DFT results

MACE-MPA-0 (machine-learned potential) predicts that In$_2$GeSiO$_7$ (Cm, no. 8) (remark: without LO-TO splitting) has a highest-frequency Γ mode without LO–TO splitting of 1009 cm-1.
GGA-PBE gives LuAlO3 (R3c) (on the lattice of InAlO3) (remark: without LO-TO splitting) a highest-frequency Γ mode without LO–TO splitting of 692 cm-1.
r²SCAN predicts that B2 ruthenium monoaluminide (Pm$\bar{3}$m, no. 221) (remark: without LO-TO splitting) has a highest-frequency Γ mode without LO–TO splitting of 325 cm-1.
Measurements on ZnS (F-43m) find a highest zone-centre phonon of 277.5 cm⁻¹ (16 K, Raman scattering). PBEsol+D3 gives cubic zinc(II) sulfide (remark: without LO-TO splitting) a highest-frequency Γ mode without LO–TO splitting of 293 cm-1.